First-principles data

L12 Pt$_{3}$Pb in Pm$\bar{3}$m; BEEF-vdW; density of states within about 0.4 eV of the Fermi level: 0.375 states/eV per atom; shear modulus (Hill average): 42.76 GPa; Young's modulus (Hill average): 117.1 GPa; elastic constant C11: 189.5 GPa; elastic constant C12: 129.7 GPa; elastic constant C44: 54.31 GPa
M'-yttrium tantalate; PBEsol+U; computed widest gap near the Fermi level: 3.992 eV; computed gap between filled and empty levels: 3.992 eV; vs expt.: optical gap 5.1 eV (at an unstated temperature, from absorption and luminescence, on a powder)
TaRuRhGa in I-4m2, (100) surface, 8.2 Å film; HISS; density of states within about 0.2 eV of the Fermi level: 0.476 states/eV per atom
Sc$_{5}$As$_{4}$Se in I4/m, (110) facet, d$_{slab}$ = 12.1 Å; r2SCAN+D3(BJ)-ATM; work function: 3.79 eV